{"compound": "Be₆PbGe₅P₁₂", "space_group": "C2, monoclinic", "method": "DFT-r2SCAN", "average volume per atom [Å^3/atom]": 18.0}
{"compound": "thenardite-type Ag₂SO₄", "measured": "formation enthalpy = -715 kJ/mol, or -1.06 eV/atom (orthorhombic, 298 K)", "method": "DFT-r2SCAN", "heat of formation [eV atom⁻¹]": -0.99}
{"compound": "(NO₂)₇Pd(NO)(PF₆)₈", "space_group": "Pm, monoclinic", "method": "HSE06+D3", "heat of formation [eV atom⁻¹]": -1.88}
{"compound": "Hf₁₈Si₁₁N₃₁", "space_group": "P-62m, hexagonal", "method": "DFT-r2SCAN", "magnetic moment [μ_B/atom]": 0.00}
{"compound": "Rb₂CoTe₃O₁₂", "space_group": "P4₃32, cubic", "method": "r²SCAN+U", "shear modulus of elasticity [GPa]": 86, "elastic modulus [GPa]": 209}
{"compound": "MnAs", "space_group": "P63/mmc", "measured": "MnAs (NiAs type, P63/mmc): ordered moment = 3.4 μB (for Mn); MnAs (pyrrhotite type, P63/mmc): saturation magnetisation = 0.84 T (298 K)", "method": "DFT-r2SCAN", "largest atom-resolved magnetic moment [μB]": 4.06, "volume magnetization μ0M [T]": 1.29, "abs(P(EF)) [%]": 50, "magnetic energy difference ΔE = E_other − EFM (lowest-energy other order) [meV per magnetic atom]": 42}
{"compound": "thallium bismuth sulfide (TlBiS₂)", "space_group": "R-3m, rhombohedral", "measured": "volume = 26.59 Å³/atom (295 K, diffraction)", "method": "r²SCAN+rVV10", "average volume per atom [Å^3/atom]": 26.8}
{"compound": "LaO(NO₃)", "space_group": "P-62c, hexagonal", "method": "DFT-r2SCAN", "average volume per atom [Å^3/atom]": 12.9}